crystal & symmetry & case & functional & remark & result & experimental value \\
\hline
PbSi5 & P3m1 & - & DFT (LDA) & - & energy of formation 0.25 eV per atom & - \\
Co4PtFe3 & P4/mmm & - & MACE-MPA-0 (machine-learned potential) & - & energy of formation -0.03 eV per atom & - \\
Hf4Cu3SnO12 & Im-3 & - & MACE-MPA-0 (machine-learned potential) & - & longitudinal speed of sound in a polycrystal 6.054 km/s; transverse speed of sound in a polycrystal 3.212 km/s; elastic Debye temperature 468.0 K & - \\
AlBAs2 & - & free-standing 2D crystal & PET-OMat-S (machine-learned potential) & - & lowest optical phonon at the zone centre (negative if imaginary) -75.54 cm⁻¹ & - \\
TiSiO4 & C2 & +1.5% uniaxial strain along [001] & rigid-ion Morse (force field) & - & volume 18.6 Å³ per atom & - \\
ordered ZrS1.5Te0.5 & Pmn21 & - & DFT (LDA) & doubtful & density of states within about 0.4 eV of the Fermi level 0.393 states/eV per atom & - \\
AgFeNdSi3 & P-6m2 & - & DFT-r2SCAN & - & spin polarisation near the Fermi level 7.56 %; largest spin moment on one atom 2.992 μB & - \\
Cu9V3Lu2P7 & Pm & - & DFT-PBE & - & energy of formation -0.48 eV per atom & - \\
Cu2Ge2Se2TeS & Pm & - & rVV10 & - & density of states within about 0.2 eV of the Fermi level 0.465 states/eV per atom & - \\
SnTiSr2O6 & I4/m & (100) biaxial strain, ε = -4.5% & DFT-PBEsol & - & energy relative to the unstrained cell 60.71 meV/atom; mean in-plane stress, positive in tension -18.28 GPa & - \\
HfTeSe & P-3m1 & - & optB88-vdW & - & density of states within about 0.4 eV of the Fermi level 0.171 states/eV per atom & - \\
SnZnP2 & Pmn21 & - & DFT (LDA) & - & calculated band gap 0.28 eV & SnZnP2 (I-42d): band gap 1.68 eV \\
zinc-blende CdS & - & at 4 GPa & HSE06@PBE & - & calculated smallest direct gap 2.166 eV & CdS (sphalerite, F-43m) at ambient pressure: band gap 2.42 eV (298 K) \\
NbTiO4 & I-4m2 & -0.8% [110] uniaxial strain & WC & - & volume 12.2 Å³ per atom & - \\
ordered In0.5Ga0.5Sb & P3m1 & - & DFT-PBEsol & - & volume 31.4 Å³ per atom & - \\
ordered W0.5Mo0.5Te2 & - & free-standing 2D crystal, under an in-plane biaxial strain of +0.8% & DFT-PBE & - & energy relative to the unstrained cell 1.451 meV/atom; mean in-plane stress, positive in tension 0.805 N/m & - \\
CdCaO2 & P4/mmm & (001) biaxial strain, ε = +3.6% & DFT-PBE & - & energy relative to the unstrained cell 19.78 meV/atom; mean in-plane stress, positive in tension 5.906 GPa & - \\
SnZnSc2 & P4/mmm & - & DFT-PBEsol & - & density of states within about 0.2 eV of the Fermi level 0.575 states/eV per atom; mean Fermi velocity 3.141 10⁵ m/s & - \\
In2TeP & Imma & - & DFT (LDA) & - & volume 25.6 Å³ per atom & - \\
Mo2Ti5C3N4 & Cm & - & DFT-PBEsol & - & density of states within about 0.4 eV of the Fermi level 0.410 states/eV per atom & - \\
Ge2SiC & P3m1 & -1.5% biaxial strain in the (0001) plane & RPBE & doubtful & density of states within about 0.2 eV of the Fermi level 0.150 states/eV per atom & - \\
ordered Ge0.5Si0.5O2 & C2 & fixed SnSiO4 cell & HSE06@PBE & - & calculated smallest direct gap 6.101 eV & - \\
monoclinic HfO2 & P21/c & (001) biaxial strain, ε = +2% & DFT-PBE & doubtful & hole mass (harmonic mean over directions) 2.286 m_e; energy relative to the unstrained cell 11.05 meV/atom & - \\
WCr2Si6 & C222 & -1% biaxial strain in the (001) plane & MACE-MPA-0+D3(BJ) (machine-learned potential) & - & energy relative to the unstrained cell 3.710 meV/atom; mean in-plane stress, positive in tension -4.967 GPa & - \\